Computed values

r2SCAN meta-GGA run on SnHfO4 (Cmmm), -0.5% biaxial strain in the (001) plane finished: computed E_g^dir = 3.075 eV
GGA-PBE run on SnGe2O6 (C222), at 5 GPa finished: longest Sn–X distance (X = first-shell neighbor) = 1.934 Å, volume change = -7.245 %
HSE06@PBE run on GeSi3O8 (C2/m), +0.5% biaxial strain in the (100) plane finished: computed E_g^dir = 5.434 eV
CHGNet 0.3.0 (machine-learned potential) run on LaYAl2S6 (R32), +2.4% biaxial strain in the (0001) plane finished: E_strained − E_unstrained = 8.436 meV per atom, average of the two in-plane principal stresses (tension taken as positive) = 2.661 GPa
GGA-PBE run on CuNi3 (I4/mmm) finished: net magnetic moment μ = 0.39 Bohr magnetons per atom
GGA-PBE run on GaInSe2, 2D slab finished: electron effective mass m* = 0.16 m0
GGA-PBEsol run on SnSe (P42/mmc), on the lattice of PtSe finished: mean Fermi velocity ⟨v_F⟩ = 6.604 10⁵ m/s, elastic constant C11 = 74.91 GPa, elastic constant C12 = 183.7 GPa, elastic constant C13 = 219.2 GPa, elastic constant C33 = 308.9 GPa, elastic constant C44 = -88.12 GPa
GGA-PBE run on Li2NbBiO6 (R-3) finished: ΔE_f = -1.86 eV per atom
r2SCAN+D3(BJ) run on GeSSe (C2/m) finished: crystal density = 4.745 g cm⁻³, mean nearest-neighbour distance = 2.456 Å, a-axis lattice constant = 13.46 Å, b-axis length = 3.508 Å, c-axis lattice parameter = 6.049 Å, conventional-cell β = 115.8 degrees [measured: GeSSe (β): density 3.6 g/cm³ (phase obtained by shock compression)]
GGA-PBEsol run on Al2RuWTi (I4mm) finished: wavenumber of the lowest-lying optical phonon at the Brillouin zone centre (negative if imaginary) = 138.7 cm^-1
GGA-PBE run on Ag2O3 (Fdd2), +1.6% uniaxial strain along [001] finished: electron effective mass m* = 1.04 m0
GGA-PBEsol run on Hg2SeTe (R3m) finished: wavenumber of the lowest-lying optical phonon at the Brillouin zone centre (negative if imaginary) = 19.61 cm^-1
GGA-PBEsol run on Cu2CsCl3 (Cmcm), +1.6% biaxial strain in the (001) plane finished: volume = 26.1 A^3/atom [measured: unstrained Cu2CsCl3 (Cmcm): volume 26.32 Å³/atom (diffraction)]
RPBE run on KNaTa2O6 (P4/mmm) (remark: doubtful) finished: m_h* (harmonic average over directions) = 1.567 m0
GGA-PBE run on AlRuLa2O6 (P4/mmm) finished: wavenumber of the lowest-lying optical phonon at the Brillouin zone centre (negative if imaginary) = -112.9 cm^-1
SevenNet-0 (machine-learned potential) run on Sn2FeMn5 (Amm2) finished: volume = 14.0 A^3/atom